Calculated properties

| compound | symmetry | system | functional | remark | result | experiment |
|---|---|---|---|---|---|---|
| zinc tin diphosphide (ZnSnP2) | #43 | ordered, space group I-42d | LDA | - | lattice constant a 7.891 Å; lattice constant b 7.893 Å; lattice constant c 11.19 Å; density 4.688 g/cm³; mean distance to the nearest neighbour 2.381 Å | ZnSnP2 (chalcopyrite, I-42d): density 4.527 g/cm³ (X-ray) |
| ordered Cr3Ga0.5Al0.5 | #200 | - | MACE-MPA-0 (machine-learned potential) | - | longitudinal speed of sound in a polycrystal 6.944 km/s; transverse speed of sound in a polycrystal 4.053 km/s; elastic Debye temperature 580.3 K | - |
| Au2BiScO4 | P-3m1 | -0.75% biaxial strain in the (0001) plane | AM05 | - | calculated band gap 1.29 eV | - |
| mercury(II) telluride (HgTe) | #181 | - | LDA | - | volume 30.3 Å³ per atom | HgTe (F-43m): volume 34.01 Å³/atom (diffraction) |
| ordered AlTe0.25Se0.25S0.5 | #156 | - | PBE+D3(BJ) | - | lowest optical phonon at the zone centre (negative if imaginary) 25.17 cm⁻¹ | - |
| lanthanum yttriate (LaYO3) | #156 | - | r2SCAN | - | mean electron effective mass 1.19 electron masses | - |
| SnSi9 | R3m | on the lattice of GeSi9 | r2SCAN | - | mean distance to the nearest neighbour 2.331 Å; mean distance from the Sn site to its 4 nearest neighbours 2.482 Å | - |
| TiSnPb2O6 | #160 | - | PBE | - | mean electron effective mass 0.97 electron masses | - |
| Co2FeSi | Fm-3m | - | PBE | doubtful | density of states within about 0.2 eV of the Fermi level 0.783 states/eV per atom; spin polarisation near the Fermi level -52.65 % | - |
| zinc-blende SiGe | F-43m | - | LAK | - | bulk modulus 81 GPa | - |
| GeSi5 | #156 | +2% uniaxial strain parallel to [0001] | PET-OMAD-S (machine-learned potential) | - | energy relative to the unstrained cell 3.826 meV/atom; uniaxial stress, positive in tension 2.957 GPa | - |
| TaScBa2O6 | #123 | (110) plane strained biaxially by +1% | PBE | - | strain normal to the (110) plane -0.585 % | - |
| zinc silicon nitride (ZnSiN2) | #156 | - | revPBE+D3(BJ) | without LO-TO splitting | highest zone-center phonon frequency 1029 cm⁻¹ | - |
| Ni2PdCo | #25 | (010) plane strained biaxially by +2.4% | EAM (force field) | - | volume 12.5 Å³ per atom | - |
| hexagonal germanium(IV) oxide | - | - | r2SCAN | doubtful: it includes the strain energy of another functional's geometry | formation energy -1.72 eV per atom | formation enthalpy -554.6 kJ/mol (at 298 K, by fluorine reaction calorimetry) |
| AgAl | #166 | - | MACE-MPA-0 (machine-learned potential) | - | volume 16.8 Å³ per atom | - |
| 4H-zinc monosulfide | - | (0001) plane strained biaxially by +1% | PBE | - | volume 20.8 Å³ per atom | unstrained ZnS (4-layer polytype, P63mc): volume 19.81 Å³/atom (diffraction) |
| melilite-type MgBa2Ge2O7 | - | - | LAK | - | calculated band gap 4.37 eV | - |
| W2MoSi6 | C2/m | -4.5% biaxial strain in the (001) plane | PBE | - | density of states within about 0.2 eV of the Fermi level 0.116 states/eV per atom; energy relative to the unstrained cell 97.59 meV/atom; mean in-plane stress, positive in tension -27.19 GPa | - |
| ordered Cd0.25Zn0.75O | #8 | - | MS2 | - | calculated smallest direct gap 0.319 eV | Cd0.25Zn0.75O (alloy, P63mc): band gap 2.46 eV (film, near-band-edge luminescence) |
| MnZnAsBr | P3m1 | at 4 GPa | PBEsol | - | lattice constant a 3.665 Å; lattice constant c 6.381 Å; density 6.154 g/cm³; mean distance to the nearest neighbour 2.553 Å; mean distance from the Zn site to its 7 nearest neighbours 2.687 Å | - |
| FeMnCaP2 | #119 | (001) plane strained biaxially by +2% | PBEsol | - | volume 14.4 Å³ per atom | - |
| ordered Ge0.25Si0.75 | #31 | - | MACE-MPA-0 (machine-learned potential) | without LO-TO splitting | highest zone-center phonon frequency 404 cm⁻¹ | Ge0.25Si0.75 (diamond-type random alloy, Fd-3m): highest zone-centre phonon 502 cm⁻¹ (film, 300 K, Raman scattering) |
| Al4PtCoCu2 | #65 | - | r²SCAN+rVV10 | doubtful: it includes the strain energy of another functional's geometry | formation energy -0.53 eV per atom | - |
| MgTe3 | #113 | - | revPBE | - | calculated smallest direct gap 0.716 eV | - |
| yttrium trichloride (YCl3) | - | 2D sheet, under an in-plane biaxial strain of +1.5% | PBEsol | - | mean electron effective mass 2.35 electron masses | - |
| Nb2SnSrO6 | #123 | - | PW91 | - | density of states within about 0.2 eV of the Fermi level 0.346 states/eV per atom | - |
| germanium(II) selenide (GeSe) | - | 2D sheet | PBEsol | - | hole mass (harmonic mean over directions) 0.115 m_e | - |
| Hf3NbO8 | P-4m2 | - | RPBE | doubtful: the average over energy may be far from the value at the Fermi level itself, and can even change the other way | density of states within about 0.4 eV of the Fermi level 0.260 states/eV per atom | - |
| FeCoNi2 | F-43m | - | MACE-MPA-0 (machine-learned potential) | without LO-TO splitting | highest zone-center phonon frequency 230 cm⁻¹ | - |
| ReMoV2S8 | - | 2D sheet | PBEsol | - | calculated band gap 0.00 eV | - |
| GaBAsSb | #160 | - | PBE | - | formation energy 0.06 eV per atom | - |